[DFT-r2SCAN] Ba3Nb3HO8 in C2/m: crystallographic density Dx = 6.55 g/cm^3, decomposition energy (negative if stable) = 68 meV per atom, cohesive energy (E_coh) = 6.12 eV/atom, DOS at the Fermi level = 0.30 per eV per atom
[DFT-r2SCAN] OsN2 (osmium dinitride) in R-3, #148: net spin moment = 0.0 μB/atom
[DFT-r2SCAN] Sc3RhB2 in Cm, #8 (remark: the magnetic order is undecided): net spin moment = 0.1 μB/atom
[DFT-r2SCAN] Cs3Cd2VSe6 in C2/c: net spin moment = 0.0 μB/atom
[DFT-r2SCAN] NiPd2 in Immm, (010) surface: γ_surf = 1.8 J/m²
[DFT-r2SCAN] Mn2FeCo in F-43m, #216: crystallographic density Dx = 7.39 g/cm^3, decomposition energy (negative if stable) = 207 meV per atom, cohesive energy (E_coh) = 3.93 eV/atom, DOS at the Fermi level = 0.87 per eV per atom
[DFT-r2SCAN] VMo2Cr in R-3m, #166: net spin moment = 0.0 μB/atom
[r2SCAN+DMFT at 600 K with U = 2 eV and J = 0.58 eV] Rh4TcO8 in R-3m, #166, u: 2.0, j: 0.58, double counting: following, bands: r2scan, kelvin: 600: share of the density of states projected onto magnetic ions at the poorer gap edge in dynamical mean-field theory (0 if there is no gap or a wide band sets it) = 24 %
[DFT-r2SCAN] half-Heusler ScPtSb in F-43m: enthalpy of formation = -1.3 eV/atom
[DFT-r2SCAN] MnPd4B(0 1 0) surface in Cmmm, #65: γ_surf = 1.1 J/m²
[r2SCAN, by a search for non-collinear orders] Ca2MnV3O6 in C2/m: net magnetic moment (non-collinear calculation) = 0.30 μB per formula unit
[DFT-r2SCAN] cuprite (dicopper oxide), NSP calculation: atomic volume = 13 Å3/atom; vs experiment: Cu2O (Pn-3m): volume 12.96 Å³/atom (diffraction)
[DFT-r2SCAN] Sc3S4 in Cmmm, #65: atomic volume = 20 Å3/atom
[DFT-r2SCAN] Cu5MoO4 in P-1, #2: atomic volume = 11 Å3/atom
[r2SCAN+U] BaNi2Cl6 in P-1, #2 (remark: the magnetic order is undecided): maximum on-site magnetic moment = 1.68 Bohr magnetons, saturation magnetic polarisation Js = 0.15 T, FM stabilisation energy against the most favourable competing order = 0.0 meV per magnetic atom
[DFT-r2SCAN] Sc2Zr4Be6Si3B3 in P-62m, #189: modulus of rigidity = 127 GPa, E = 294 GPa
[DFT-r2SCAN] Au2RuMoO6 in P3 (remark: the magnetic order is undecided): net spin moment = 0.1 μB/atom
[DFT-HSE06] Al6WO12 in R-3: HSE06 Young's modulus = 421 GPa, G_HSE06 = 171 GPa, B0 = 263 GPa
[r2SCAN+U] Li2CoCrO4 in R-3m, #166: spin-spiral energy gain over the lowest collinear state = 1.7 meV per magnetic atom, twist rate of the spin spiral = 421 ° per nm, spin-spiral wavelength λ = 9 Å, deviation from collinearity of the nearest mutually rotated spins in the spin spiral = 60 °
[r2SCAN+U] La2CuAlO6 in R32, #155: maximum on-site magnetic moment = 0.89 Bohr magnetons, saturation magnetic polarisation Js = 0.00 T, FM stabilisation energy against the most favourable competing order = -291 meV per magnetic atom
[r2SCAN+U+rVV10] AgFeO(SeO3) in P-1, #2: enthalpy of formation = -1.0 eV/atom
[r2SCAN+U] CaCr3O4 in Pm-3n, #223: calculated band gap = 1.8 eV
[DFT-r2SCAN] TiO2 in C2: enthalpy of formation = -3.2 eV/atom; vs experiment: TiO2 (phase not stated): formation enthalpy -944.7 kJ/mol (298 K)
[r2SCAN+U] Be4VO5(11-20) surface in P3m1, #156: valence band maximum below the vacuum level = 3.0 eV
[r2SCAN+rVV10] PtCuGe2 in Pnnm, #58: enthalpy of formation = -0.2 eV/atom
[r2SCAN+rVV10] ScIrSbTe5 in C2/m, #12: enthalpy of formation = -0.6 eV/atom
[DFT-r2SCAN] MnIrSi(1 0 2) surface in Pnma, #62: E_vac − EF = 4.4 eV
[AFQMC on cohesion (with the RPA's size correction)] TeO3 in R-3c: auxiliary-field QMC cohesive energy E_coh = 3.56 eV/atom, correlation share of E_coh = 70 %
[r2SCAN+U] LaCuTc2O6 in P42/nmc, #137: net spin moment = 0.0 μB/atom
[DFT-r2SCAN] InIrO in P-1, #2: net spin moment = 0.0 μB/atom
[r2SCAN+rVV10] VWN3 in Pmc21: enthalpy of formation = -0.8 eV/atom
[DFT-r2SCAN] LiCu3Al4Te8 in P-4, #81: bulk modulus B0 = 49 GPa